Simulation summary

LDA (VWN) run on KFeO3 in Pm-3m finished: total magnetic moment per atom = 0.79 Bohr magnetons per atom
PBEsol run on Mo2Mn in I4/mmm, in the unit cell of Nb2Mn finished: total magnetic moment per atom = 0.46 Bohr magnetons per atom
LDA run on CuAgGeS3 in Cm (remark: doubtful: it includes the strain energy of another functional's geometry) finished: ΔEf = -0.36 eV/atom
r²SCAN run on In3PtAu2 in P4/mmm, in the unit cell of Mg3PtAu2 finished: DOS near EF (about ±0.2 eV) = 0.256 states/eV per atom
MS-B86bl run on BiO2 in I4_1/amd finished: volume = 18.0 Å^3/atom; vs lab value: BiO2 (P21/m): volume 23.80 Å³/atom (298 K, diffraction)
r²SCAN run on Ni4SnSb in P4mm finished: C33 = 260.6 GPa, C44 = 44.57 GPa, Poisson's ratio νH in the Hill approximation = 0.346, isotropic aggregate VP = 4.814 km/s, speed of sound (shear waves, polycrystal) = 2.337 km/s, θD^el = 322.8 K
HSE06+D3 run on Be2F3I in Cm finished: volume = 20.2 Å^3/atom
SevenNet-0+D3(BJ) (machine-learned potential) run on NaLaHf2O6 in R3 finished: volume = 13.2 Å^3/atom